Calculated properties

Q: What does r2SCAN-D4//ωB97X-D3(BJ) give for the protonolysis channel of the gas-phase MoF₆ + HN(CH₃)₂ reaction leading to Mo(N(CH₃)₂)F₅ + HF (remark: the same calculation in ωB97M-V missed its lab check on activation energies)?
A: The ΔH‡(298 K) relative to separated reactants on the singlet surface is 40.7 kJ mol⁻¹.

Task: estimate the r2SCAN meta-GGA result for an O atom (neighbours Zn at 1.85 Å (which has 4 O), Zn at 1.93 Å (4 O), In at 2.12 Å (6 O); 2.59 Å from the defect) at interstitial H (charge 0; as H on metal; nearest metals Zn at 1.7 Å, In at 1.9 Å, In at 3.4 Å, In at 3.5 Å and Zn at 3.6 Å) in amorphous indium gallium zinc oxide with an atomic ratio of In:Ga:Zn = 3:1:1 (remark: a learned potential made the glass; the structure isn't a minimum in HSE06; this form is never the stable one in HSE06).
Answer: local s spin magnetization inside the PAW sphere 0.004 electrons and atomic p spin population (PAW sphere) 0.113 electrons

Q: What does ωB97X-D3(BJ) give for gaseous MnO2Cl⁺ (doublet, cation of: chlorodioxomanganese)?
A: The net Hirshfeld charge on the Mn atom is 0.79 e, the Hirshfeld charge on each O atom is 0.02 e, the net Hirshfeld charge on the Cl atom is 0.17 e, the Hirshfeld spin on Mn is 2.16, the Hirshfeld spin population per O atom is -0.62 and the Hirshfeld spin on Cl is 0.09.

Q: What does r2SCAN meta-GGA give for Heusler AlHfPd₂ [Fm3̄m] (remark: the lattice has imaginary phonons at 295 K in one or more functionals)?
A: The unit-cell parameter a is 6.386 Å.
When it is measured, a = 6.373 Å (polycrystal, powder X-ray diffraction).

Task: estimate the transition-state theory on optB88-vdW//r2SCAN+rVV10 result for the reaction [C6H5N]H* + MoOF4 → [C6H5N]MoOF3* + HF at a full inhibitor layer of aniline (bound by aniline → C6H6N* + ½ H2; 2.6 per nm²) on bare Mo(110) (1.54 nm² cell, gas at 10 Pa) (remark: not checked against measurements; each molecule is taken to wait as the bound ion; its electronic state is in doubt; the adsorbed precursor is ionized, so this holds only at about one per cell; with estimated vibrations).
Answer: Arrhenius activation energy at 400 °C, relative to the adsorbed state 1.94 eV and log10 of the forward rate constant from the adsorbed state (s⁻¹) at 400 °C -2.6

Task: estimate the optB88-vdW//rev-vdW-DF2 result for the reaction Al(C2H5)(Cp)* → Al(C2H5)* + (Cp)* on Al-terminated Al3Ta(110) (remark: this method puts whole depositions too far uphill).
Answer: ΔE_rxn (species adsorbed separately) 0.06 eV

Q: What does ωB97M-V//r2SCAN+rVV10 with a CCSD(T) cluster correction give for the reaction SiHCl(g) → SiHCl* (addition to dangling bonds; one Si atom bonds to the bare site) at a bare C atom at a step's edge on otherwise H-passivated 4H-SiC(0001) surface with bilayer-high steps (a neighbouring C bears H, 2.62 nm² cell) (remark: not checked against measurements)?
A: The energy of reaction, from isolated reactants to product is -2.44 eV.

Task: estimate the a mean-field microkinetic model on optB88-vdW//rev-vdW-DF2 (worse than guessing on published processes) result for thermal ALD of PtSi on Si-terminated PtSi(011) (axes b < a < c) from Pt(MeCp)(CH3)3, then SiH3N(CH3)2 (doses: 10 Pa for 2 s then 100 Pa for 10 s, with 5 s purges) (remark: this model missed its lab check; growth from the precursor alone may be false; the model has no sink for the precursor's carbon, so any that stays limits growth; saturation is unsure, as dense layers rebuild the surface; no growth of PtSi, with solid C favoured; that may be false, as this functional puts deposition too far uphill).
Answer: net growth per cycle (GPC) of Pt at 300 °C 0.00 atoms/nm², net growth per cycle (GPC) of Si at 300 °C 0.00 atoms/nm², net growth per cycle (GPC) of Pt at 400 °C 0.069 atoms/nm² and net growth per cycle (GPC) of Si at 400 °C 0.069 atoms/nm²

Task: estimate the HISS result for a missing N atom in wurtzite AlN (net spin 1 μB at charge 0 and 0 μB at charge -1) (remark: the spin is unsure).
Answer: mass-weighted atomic displacement between the relaxed 0 and -1 charge states 1.49 amu^½ Å and largest atomic displacement between the 0 and -1 charge states 0.11 Å

Task: estimate the r2SCAN+rVV10 result for a single Pt atom on free-standing graphene with a divacancy whose rim is decorated with one H on each of its 4 atoms (at its deepest site) (remark: a lower state that displaces an atom of the sheet isn't counted).
Answer: perpendicular distance from the mid-plane of the sheet 0.32 Å, q_Bader(Pt) 0.37 e, Hirshfeld spin moment of Pt 0.00 μB, total spin moment M_tot 0 μB, nearest-neighbor Pt–H distance 1.80 Å and nearest-neighbor Pt–C distance 2.04 Å

Task: estimate the PBEsol on r2SCAN+rVV10 geometries result for an unsupported monoclinic θ-Al₂O₃(2̄01) film (C2/m, 4 cation layers) (indexed on a 11.8 × 2.9 × 5.6 Å cell, bare) (remark: not checked against measurements).
Answer: energy of the crystal that it was cut from relative to the bulk α (corundum, R-3c) phase 94.7 meV per cation

Q: What does transition-state theory on ωB97M-V//r2SCAN+rVV10 give for the reaction PH2(tBu) → C4H10P* + H* (by P-H scission, with the H going to the surface's O, opening one of the surface's Si-O bonds; PH2(tBu) = (tert-butyl)phosphine) on amorphous SiO₂ after drying, with exposed, strained Si and a free OH coverage of 1.4 per nm² (1.45 nm² cell, gas at 10 Pa) (remark: r2SCAN+rVV10 missed its lab check on sticking probabilities; one patch of a glass that a learned potential made; the product can fall back, so it assumes a further step that takes 1 s; the slab has a lower form)?
A: The lg(r_net / s⁻¹) per site, competing pathways excluded, T = 150 °C is 0.0, the lg(r_net / s⁻¹) per site, competing pathways excluded, T = 250 °C is -1.8, the lg(r_net / s⁻¹) per site, competing pathways excluded, T = 350 °C is -3.6 and the lg(r_net / s⁻¹) per site, competing pathways excluded, T = 450 °C is -4.9.